{"compound": "GdPdBi", "space_group": "F-43m", "method": "HSE06+D3", "computed minimum direct energy gap [eV]": 0.85, "experiment": "band gap = 0.07 eV (polycrystal, thermal activation of resistivity above room temperature)"}
{"compound": "Rb4Ge(P2S6)2", "space_group": "C2/c", "method": "PBE+D3", "cell volume per atom [Å^3/atom]": 26.8, "experiment": "volume = 27.35 Å³/atom (293 K, diffraction)"}